Calculated properties

With DFT (r2SCAN), we obtain for cubic MgRh$_3$ (No. 221) a density of 9.74 g/cm³, an energy above competing phases of 71 meV/atom, a cohesive energy of 4.70 eV/atom and a states at Fermi level of 1.03 per eV per atom. With DFT (r2SCAN), we obtain for tetragonal AgAlCs$_2$F$_6$ (No. 123) a volume of 17.2 Å³/atom. Calculations on triclinic B$_4$O$_{11}$Sc$_2$Sr$_2$ (No. 2) with DFT (r2SCAN) yield a volume of 11.6 Å³/atom. In experiments on it, the volume is 11.60 Å³/atom (diffraction). With r2SCAN with spin-orbit coupling, we obtain for monoclinic PdSSe (No. 9) a spin splitting at the valence edge in r2SCAN of 5 meV, a Rashba coefficient of the valence edge in r2SCAN of 0.04 eV Å, a spin splitting at the conduction edge in r2SCAN of 28 meV and a valley splitting of the valence edge in r2SCAN of 0.000 meV. With r2SCAN+rVV10, we obtain for hexagonal AsBaLi (No. 194) a density of 4.50 g/cm³, an energy above competing phases of -50 meV/atom and a cohesive energy of 3.49 eV/atom. With DFT (r2SCAN), we obtain for ZnCl2 (I41/amd) a density of 3.41 g/cm³, an energy above competing phases of 92 meV/atom and a cohesive energy of 2.64 eV/atom. Experimentally, ZnCl2 (phase not stated) has a density of 2.91 g/cm³ and a cohesive energy of 2.726 eV per atom (experimental atomization energy per formula unit). With DFT-PBE, we obtain for CsKSiF6 (F-43m) a net magnetic moment of 0.00 μB/atom. With r2SCAN, Reuss's bound at 300 K, we obtain for hexagonal B$_4$NScY$_2$ (No. 194) a Reuss bulk modulus at 300 K by r2SCAN of 168.4 GPa. With DFT (r2SCAN), we obtain for SrMnH3 (P4/mmm) a volume of 11.5 Å³/atom. With r2SCAN+rVV10, we obtain for tetragonal F$_4$HgPb (No. 141) a formation energy of -2.12 eV/atom. With DFT (r2SCAN), we obtain for cubic AuBiPd$_6$ (No. 225) a volume of 16.3 Å³/atom. With r2SCAN+U, we obtain for Ni3Sc2O6 (C2/m) a largest atomic moment of 1.68 μB, a magnetisation of 0.00 T and a lead of parallel spins over the best other order of -2 meV per magnetic atom.